Formula & Space group & Case & experimental value & Method & Remark & Result \\
\hline
wolframite-type WMgO$_4$ & P2/c & - & - & PET-OMAD-S (machine-learned potential) & - & average κ$_L$ at 300 K 6.937 W/(m·K); average lattice thermal conductivity of the isotopically pure crystal at 300 K 7.000 W/(m·K) \\
luzonite-type Ga$_3$InP$_4$ & P$\bar{4}$3m & - & - & PBEsol & doubtful & average κ$_L$ at 300 K 57.19 W/(m·K); average lattice thermal conductivity of the isotopically pure crystal at 300 K 60.13 W/(m·K) \\
tetragonal B$_7$N$_4$P$_3$ & I$\bar{4}$m2 & at 1.5 GPa & - & PET-OMAD-S (machine-learned potential) & - & average κ$_L$ at 300 K 123.2 W/(m·K); lattice thermal conductivity perpendicular to the c axis at 300 K 149.3 W/(m·K); average lattice thermal conductivity of the isotopically pure crystal at 300 K 134.7 W/(m·K) \\
h-BN & - & +1% uniaxial strain along [11-20] & unstrained BN (P63/mmc): thermal conductivity = 4.8 W/(m K) (along c, 295 K, time-domain thermoreflectance); unstrained BN (hexagonal, P63/mmc): thermal conductivity = 60 W/(m K) (ceramic) & r2SCAN+rVV10 & doubtful: two programs disagree under rev-vdW-DF2 & average κ$_L$ at 300 K 291.7 W/(m·K); c-axis lattice thermal conductivity at 300 K 8.547 W/(m·K); average lattice thermal conductivity of the isotopically pure crystal at 300 K 351.7 W/(m·K) \\
orthorhombic Zn$_2$CdMgS$_4$ & Amm2 & - & - & r2SCAN & doubtful & average κ$_L$ at 300 K 6.492 W/(m·K); average lattice thermal conductivity of the isotopically pure crystal at 300 K 6.650 W/(m·K) \\
alpha-quartz SiO$_2$ & - & -1% biaxial strain in the (0001) plane & unstrained SiO2 (quartz, P3121): thermal conductivity = 7.7 W/(m K), thermal conductivity = 7.44 W/(m K) (single crystal, in the basal plane, 255.4 K), thermal conductivity = 10.4 W/(m K) (single crystal, along c, 300 K, recommended values, high purity) & PET-OMAD-S (machine-learned potential) & - & average κ$_L$ at 300 K 6.178 W/(m·K); lattice thermal conductivity perpendicular to the c axis at 300 K 4.570 W/(m·K); c-axis lattice thermal conductivity at 300 K 9.394 W/(m·K); average lattice thermal conductivity of the isotopically pure crystal at 300 K 6.192 W/(m·K) \\
tetragonal ZnMg$_5$O$_6$ & P4/mmm & - & - & PET-MAD-S 1.6 (machine-learned potential) & - & average κ$_L$ at 300 K 19.81 W/(m·K); lattice thermal conductivity perpendicular to the c axis at 300 K 22.04 W/(m·K); c-axis lattice thermal conductivity at 300 K 15.34 W/(m·K); average lattice thermal conductivity of the isotopically pure crystal at 300 K 20.93 W/(m·K) \\
trigonal Zn$_4$Hg$_3$CdTe$_8$ & P3m1 & - & - & r2SCAN & doubtful & average κ$_L$ at 300 K 1.236 W/(m·K); lattice thermal conductivity perpendicular to the c axis at 300 K 1.498 W/(m·K); c-axis lattice thermal conductivity at 300 K 0.714 W/(m·K); average lattice thermal conductivity of the isotopically pure crystal at 300 K 1.253 W/(m·K) \\